First-principles data

crystal	space group	method	a-axis lattice thermal conductivity at room temperature (r2SCAN, phonon BTE) [W/(m K)]	b-axis κl at room temperature obtained by solving the BTE with the r²SCAN functional [W/(m K)]	lattice thermal conductivity along [001] at room temperature obtained by solving the BTE with r2SCAN force constants [W/(m K)]	phonon MFP at 50% of cumulative κL at room temperature from the Boltzmann transport equation with r2SCAN [nm]	Tr(κL)/3 of the isotopically pure material at room temperature (BTE, r2SCAN functional) [W/(m K)]	four-phonon (4ph) share of scattering among the phonons responsible for heat transport at room temperature from the Peierls–Boltzmann equation in r2SCAN [%]	experiment
CuPt-ordered InGaP2	R3m	r²SCAN	45.74	45.74	42.45	332.1	45.84	20.0	-
BiCdO3	R3	r²SCAN	3.09	3.09	2.27	43.5	2.82	7.2	-
stannite-type silver zinc tin sulfide	-	r²SCAN	1.60	1.60	0.87	7.4	1.37	30.9	-
CdIn2GeN4	I-42m	r2SCAN+rVV10	37.99	37.99	33.64	230.6	38.57	5.7	-
BeZnSi2P4	I-4	r²SCAN	40.38	40.38	37.48	500.1	42.19	5.2	-
BaSn3O4	P-62c	r²SCAN	1.84	1.84	6.92	40.8	3.58	6.6	-
Mg2HgF6	P-31m	r²SCAN	4.86	4.86	3.80	18.1	4.52	9.0	-
beta-GaS	P63/mmc	r2SCAN+rVV10	39.53	39.53	2.22	140.2	29.06	10.5	thermal conductivity 10 W/(m K) (single crystal, in the basal plane, 295 K, steady-state heat flow)